Calculated properties

HSEsol gives tetragonal Ga2S2Te [I4_1md, tetragonal] a calculated widest DOS gap near the Fermi level EF of 2.994 eV and a calculated E_LUMO − E_HOMO of 2.994 eV.
HISS gives orthorhombic Ta3WRu2 [Imma, orthorhombic] a calculated bandgap energy of 0.0 eV.
BLYP gives a Pd_{In} center in cubic PtIn2 [Fm-3m, cubic] (1 in 16) (remark: doubtful: it includes the strain energy of another functional's geometry) a substitution energy of 0.1 eV.
DFT-HSE06 predicts that cubic BaSrIn [F-43m, cubic] has a calculated bandgap energy of 0.0 eV.
DFT-PBEsol predicts that a (10-11)-oriented film of Co5Te6 (about 11 Å thick, with S for the outermost Te) has a calculated bandgap energy of 0.0 eV.
DFT-HSE06 gives a Vac_{C}^{0} center (site 3 of 4) in trigonal Hf2ZrC3 [P-3m1, trigonal] (36-atom cell) an average DOS within approximately ±0.4 eV of the Fermi level of 0.096 states/eV per atom.
DFT-PBEsol predicts that the (100) surface of GdNi4As2 [P42/mnm] (10.8 Å film) has an average DOS within approximately ±0.2 eV of the Fermi level of 0.994 states/eV per atom, a spin polarisation near the Fermi level of -1.47 % and a maximum local spin moment of 6.959 μB.
PBEsol+DMFT gives Zr substituting for Fe in FeGe2 [I4/mcm] (1 in 8) a largest long-lived d-shell local moment in the paramagnetic state of 1.255 μB and a maximum instantaneous local moment of a d shell of 2.026 μB.
r²SCAN-L gives Ta11CdS24 [P-62m] an average DOS within approximately ±0.4 eV of the Fermi level of 0.472 states/eV per atom.
DFT-HSE06 gives a Cd_{B} center (site 2 of 5) in monoclinic magnesium heptaboride (MgB7) [C2/m, monoclinic] (1 in 56) a calculated widest DOS gap near the Fermi level EF of 0.267 eV and a calculated E_LUMO − E_HOMO of 0.000 eV. As measured, undoped MgB7 (Imma) has a band gap of 1.9 eV (single crystal, UV-vis spectroscopy).
r²SCAN+D3(BJ) gives the (11-20) facet of trigonal BaMgAsH [P3m1, trigonal] (9.0 Å film) a calculated bandgap energy of 2.1 eV.
vdW-DF-cx gives the (110) facet of orthorhombic Ca3FeN3 [Cmcm, orthorhombic] (12.8 Å film) a work function of 1.6 eV.
rMS-RPBEl predicts that the (100) facet of tetragonal TaIr2Ga [I4/mmm, tetragonal] (4.0 Å film) has a surface energy of 2.6 J/m².
DFT-r2SCAN predicts that a Vac_{Se}^{0} center (site 2 of 3) in orthorhombic Hg3Se2Te [Pmm2, orthorhombic] (24-atom cell, from the pure elements) has a ΔEf of 1.3 eV.
DFT-r2SCAN predicts that a neutral Ag interstitial in AgAuS2 [C2/m] (36-atom cell, from the pure elements) has a ΔEf of 0.4 eV.
DFT-HSE06 predicts that the (100) facet of tetragonal Ti4VIr3 [I4/mmm, tetragonal] (4.3 Å film) has a calculated bandgap energy of 0.0 eV.
DFT-r2SCAN gives triclinic Sc7BiTe2Se2 [P1, triclinic] (far pair) (remark: doubtful: it includes the strain energy of another functional's geometry) an energy of the pair relative to the two isolated defects of -2.414 eV.
DFT-PBEsol gives the (110) facet of α-cristobalite aluminium orthophosphate (5.1 Å film) a calculated bandgap energy of 5.7 eV. As measured, bulk AlPO4 (phase not stated) has an optical gap of 8.1 eV.
RS-DDH predicts that a S_{Br} center in cubic ordered CsCl0.75Br0.25 [Pm-3m, cubic] (1 in 4) (remark: doubtful) has a calculated widest DOS gap near the Fermi level EF of 4.053 eV and a calculated E_LUMO − E_HOMO of 4.053 eV.
r²SCAN+SOC gives a Vac_{Mo}^{0} center (site 3 of 3) in tetragonal ordered W0.5Mo1.5N [P-4m2, tetragonal] (24-atom cell) an average DOS within approximately ±0.4 eV of the Fermi level of 0.528 states/eV per atom.
HSEsol predicts that the (001) facet of monoclinic Ag8Zn2Ga [C2/m, monoclinic] (12.2 Å film) has an average DOS within approximately ±0.2 eV of the Fermi level of 0.308 states/eV per atom.
DFT-HSE06 gives the (001) facet of barite (barium sulphate) (3.6 Å film) a surface energy of 0.4 J/m².
rVV10 predicts that an Er_{Bi} center (site 2 of 2) in trigonal GeBi4Te7 [P-3m1, trigonal] (1 in 12) has a lattice constant a of 4.448 Å, a unit-cell edge length c of 24.27 Å, a ⟨d⟩ from the doped site to its 6 NNs of 3.137 Å and a volume change per atom of -0.016 %.
DFT-HSE06 gives the (010) surface of Ba2HgAsSb [P21/m] (14.1 Å film) an electron affinity of 2.8 eV.
DFT-HSE06 predicts that the (010) facet of orthorhombic WRh2Co [Ama2, orthorhombic] (9.2 Å film) (remark: doubtful) has a maximum local spin moment of 1.993 μB.
mBEEF gives a (11-20) film of LaCrAs2 (about 8 Å thick (on the ordered crystal's own axes)) an average DOS within approximately ±0.2 eV of the Fermi level of 0.322 states/eV per atom, a spin polarisation near the Fermi level of 42.29 % and a maximum local spin moment of 3.434 μB.
HISS predicts that the (100) facet of tetragonal ordered Mg0.5Zn0.5O [P-4m2, tetragonal] (4.9 Å film) has a calculated bandgap energy of 4.4 eV. As measured, Mg0.5Zn0.5O (alloy) has a band gap of 4.5 eV (film).
DFT-HSE06 predicts that a Hf_{Y} center in monoclinic MgY2Ni9 [C2/m, monoclinic] (1 in 6) has an average DOS within approximately ±0.4 eV of the Fermi level of 0.308 states/eV per atom, a spin polarisation near the Fermi level of 23.25 %, a total magnetic moment per cell of 18.07 μB and a maximum local spin moment of 0.993 μB.
MACE-MPA-0 (machine-learned potential) gives a Vac_{In}^{0} center (site 1 of 2) in trigonal InGa2PAs2 [P3m1, trigonal] (36-atom cell, from the pure elements) a ΔEf of 1.8 eV.
DFT-r2SCAN predicts that a Li_{Ge} center in L12 Fe3Ge (1 in 8) has a substitution energy of 1.1 eV.
MACE-MPA-0 (machine-learned potential) gives hexagonal La3CoGa3Ge2 [P-62m, hexagonal] (remark: without LO-TO splitting) a highest-frequency Γ mode without LO–TO splitting of 168 1/cm.
DFT-PBEsol gives orthorhombic RaAg2SnSe4 [I222, orthorhombic] (remark: doubtful: the gap is so narrow that the bands may be crossed or inverted) a calculated minimum direct energy gap of 0.248 eV.